half-Heusler NiSiZr was studied in r2SCAN, where its crystallographic density D_x equals 6.08 g/cm^3, its energy above the convex hull of competing phases equals 60 meV/atom and its atomization energy per atom equals 5.88 eV per atom.
Within r2SCAN, LuFe4Al8 (space group I4/mmm) is found to have a maximum magnetic moment on an individual atom of 1.95 Bohr magnetons, a saturation magnetisation μ_0M_s of 0.43 T, a magnitude of the spin polarisation P at the Fermi energy of 45 % and a magnetic energy difference ΔE = E_other − E_FM (lowest-energy other order) of 5 meV per magnetic atom. Experimentally, LuFe4Al8 (I4/mmm) has an ordered moment of 1.3 μB (for Fe).
InAlN2 (space group Cm) was studied in r2SCAN, where its volume per atom equals 12.7 Å³/atom.
Within r2SCAN, Sc3Mn3Fe10As8 (space group P4mm) is found to have a volume per atom of 15.1 Å³/atom.
cubic Br6K2Pt was studied in HSE06, where its theoretical min. direct gap equals 2.12 eV.
Within r2SCAN, monoclinic CsCuSe3Th (space group P21/m) is found to have a volume per atom of 32.5 Å³/atom.
Within r2SCAN, tetragonal Cu3EuO8Pb2Sr2 (space group P4/mmm) is found to have a maximum magnetic moment on an individual atom of 6.05 Bohr magnetons, a saturation magnetisation μ_0M_s of 0.00 T and a magnetic energy difference ΔE = E_other − E_FM (lowest-energy other order) of -111 meV per magnetic atom.
alpha-NaFeO2-type HfN2Sr (space group R-3m) was studied in HSE06, where its theoretical min. direct gap equals 1.86 eV.